DFT results

orthorhombic Si4 Ta1 Ti3 [Pmmm, no. 47], -1% uniaxial strain along [001]
functional: DFT (PBEsol)
electronic DOS in a window of about ±0.2 eV centered on the Fermi energy: 0.593 states/eV per atom
strain-induced change in total energy: 0.704 meV per atom
uniaxial stress (+ tensile, − compressive): -1.399 GPa

trigonal Cu1 In1 Ni1 [P3m1, no. 156]
functional: optB88-vdW
electronic DOS in a window of about ±0.2 eV centered on the Fermi energy: 0.505 states/eV per atom
average Fermi velocity: 5.867 10⁵ m/s

Sr2ScCrO5 [Ima2]
functional: PBE+U
ΔE<sub>f</sub>: -3.1 eV per atom

hexagonal Nb1 P1 [P-6m2, no. 187]
functional: SCAN
electronic DOS in a window of about ±0.2 eV centered on the Fermi energy: 0.213 states/eV per atom
average Fermi velocity: 3.499 10⁵ m/s

trigonal Cd3 Mg2 O8 Zn3 [P3m1, no. 156], +2.4% biaxial strain in the (11-20) plane, other dimensions held
functional: DFT (PBEsol)
remark: doubtful: the gap is so narrow that the bands may be inverted
electron effective mass m*: 0.11 m₀

GeSiO4 [F-43m]
functional: HSE06@PBE
computed band gap: 6.0 eV

trigonal ordered Hf<sub>0.6</sub>Zr<sub>0.4</sub>S<sub>2</sub> [P-3m1, no. 164], +4.5% shear strain between [1-100] and [11-20]
functional: HSE06@PBE
computed minimum vertical band gap: 2.362 eV

orthorhombic Co1 Cu1 Fe1 Pd1 [Pmmm, no. 47]
functional: vdW-DF-cx
atomic volume: 12 Å³ per atom

tetragonal Co2 Cu1 Ta1 [P4/mmm, no. 123]
functional: DFT (PBEsol)
electronic DOS in a window of about ±0.2 eV centered on the Fermi energy: 0.663 states/eV per atom
average Fermi velocity: 1.721 10⁵ m/s
max. atomic spin moment m<sub>s</sub>: 0.000 μ_B

MgZnSi2O6 [R3]
functional: DFT (PBE)
computed band gap: 4.6 eV

PdAl2 [Fm-3m]
functional: DFT (LDA)
electronic DOS in a window of about ±0.2 eV centered on the Fermi energy: 0.391 states/eV per atom
average Fermi velocity: 10.48 10⁵ m/s

KLaBiTaO6 [P4mm]
functional: DFT (PBEsol)
mass density: 7.045 g cm⁻³
average nearest-neighbor distance ⟨d<sub>NN</sub>⟩: 2.164 Å
lattice parameter a: 3.996 Å
c: 9.801 Å
avg. NN distance at the Bi site (6 neighbors): 2.434 Å

orthorhombic Ba1 O6 Pb1 Zr2 [Amm2, no. 38], -1% biaxial strain in the (100) plane
functional: DFT (PBEsol)
remark: doubtful
directionally averaged hole effective mass (harmonic mean): 1.407 m₀

hexagonal C1 Hf1 [P6<sub>3</sub>mc, no. 186], -1.5% biaxial strain in the (0001) plane, other dimensions held
functional: revPBE
strain-induced change in total energy: 8.979 meV per atom
average in-plane stress (tensile positive): -6.038 GPa

orthorhombic Co [Cmcm, no. 63]
functional: DFT (LDA)
electronic DOS in a window of about ±0.2 eV centered on the Fermi energy: 1.441 states/eV per atom
average Fermi velocity: 2.734 10⁵ m/s
spin polarization ratio near the Fermi energy: -4.94 %
max. atomic spin moment m<sub>s</sub>: 1.310 μ_B
energy difference ΔE with respect to the I4/mmm phase: 143.4 meV per atom
experiment: Co (P63/mmc): ordered moment = 1.72 μB (for Co, 0 K, neutron diffraction)

monoclinic Al4 B1 Ga1 N6 [Cm, no. 8], at 3 GPa
functional: GLLB-SC
directionally averaged hole effective mass (harmonic mean): 0.828 m₀

zircon-type LuPO<sub>4</sub> [I4<sub>1</sub>/amd, no. 141]
functional: DFT (PBEsol)
lattice parameter a: 6.795 Å
c: 5.952 Å
mass density: 6.524 g cm⁻³
average nearest-neighbor distance ⟨d<sub>NN</sub>⟩: 1.665 Å
experiment: a = 6.785, c = 5.947 Å (xenotime, single crystal, single-crystal X-ray diffraction), density = 6.5 g/cm³ (single crystal, Ce-activated)

D019 Ti<sub>3</sub>In [P6<sub>3</sub>/mmc, no. 194]
functional: DFT (PBEsol)
mass density: 6.145 g cm⁻³
average nearest-neighbor distance ⟨d<sub>NN</sub>⟩: 2.893 Å
lattice parameter a: 5.837 Å
c: 4.733 Å
avg. NN distance at the In site (12 neighbors): 2.917 Å
experiment: a = 5.85 Å (Ni3Sn type)

Ni3AgAl4 [Cmmm], +1.5% biaxial strain in the (001) plane, other dimensions held
functional: DFT (PBEsol)
electronic DOS in a window of about ±0.2 eV centered on the Fermi energy: 0.326 states/eV per atom
average in-plane stress (tensile positive): 4.566 GPa

trigonal C2 Ge2 Si3 Sn1 [P3m1, no. 156]
functional: GFN1-xTB (tight binding)
elastic constant C<sub>33</sub>: 202.0 GPa
elastic constant C<sub>44</sub>: 33.70 GPa
Poisson's ratio (Voigt–Reuss–Hill average): 0.327
empirically estimated Vickers hardness: 5.840 GPa
v<sub>L</sub> (polycrystal): 5.842 km/s
polycrystalline transverse sound velocity: 2.963 km/s

monoclinic Hf2 O8 Ti1 V1 [Cm, no. 8], -2.25% uniaxial strain along [001], other dimensions held
functional: CHGNet 0.3.0+D3(BJ) (machine-learned potential)
strain-induced change in total energy: 5.576 meV per atom
uniaxial stress (+ tensile, − compressive): -6.235 GPa

tetragonal Co2 Cu4 Ni1 Pt1 [P4mm, no. 99]
functional: revTPSS
computed band gap: 0.0 eV

orthorhombic Ge1 Hf1 O8 Zr2 [Pmm2, no. 25]
functional: DFT (PBEsol)
computed band gap: 1.1 eV

hexagonal Mo1 Re1 Se4 [P-6m2, no. 187], at 4.5 GPa
functional: MS2
electronic DOS in a window of about ±0.2 eV centered on the Fermi energy: 0.486 states/eV per atom

BiTeCl [P63mc]
functional: DFT (LDA)
computed band gap: 1.1 eV
experiment: band gap = 0.77 eV (an absorption edge that doping may raise slightly, at 5 K, by infrared transmission, on thin flakes)

rhombohedral Mo1 S1 Te1 [R3m, no. 160], +3% biaxial strain in the (0001) plane
functional: PBE+D3(BJ)
lattice parameter a: 3.422 Å
c: 18.72 Å
mass density: 6.708 g cm⁻³
average nearest-neighbor distance ⟨d<sub>NN</sub>⟩: 2.536 Å
d<sub>min</sub>(Mo–first shell): 2.444 Å
distance from Mo to its farthest first-shell neighbor: 2.721 Å

orthorhombic Bi1 Li1 O6 Te1 [Imma, no. 74], +0.5% biaxial strain in the (001) plane
functional: DFT (PBEsol)
remark: doubtful: the gap is so narrow that the bands may be inverted
directionally averaged hole effective mass (harmonic mean): 2.583 m₀

trigonal Mg2 O3 Zn1 [P-3m1, no. 164]
functional: GW (G0W0@PBEsol)
computed minimum vertical band gap: 5.313 eV

SnBrI, sheet, on the lattice of PbBrI
functional: HSEsol
remark: doubtful
EA: 3.9 eV

monoclinic ordered Sn<sub>0.4</sub>Ge<sub>0.6</sub>Se [C2/m, no. 12], +2% biaxial strain in the (001) plane
functional: DFT (PBEsol)
distance from Sn to its farthest first-shell neighbor: 2.994 Å
strain along the (001) plane normal: -1.376 %

CuBiO2 [P3m1], at 16 GPa
functional: PBE+U+D3(BJ)
computed band gap: 0.9 eV

tetragonal Al2 In1 N4 Sc1 [I-4m2, no. 119]
functional: DFT (r2SCAN)
mass density: 5.439 g cm⁻³
average nearest-neighbor distance ⟨d<sub>NN</sub>⟩: 2.031 Å
lattice parameter a: 4.403 Å
c: 8.496 Å
avg. NN distance at the Al site (6 neighbors): 2.129 Å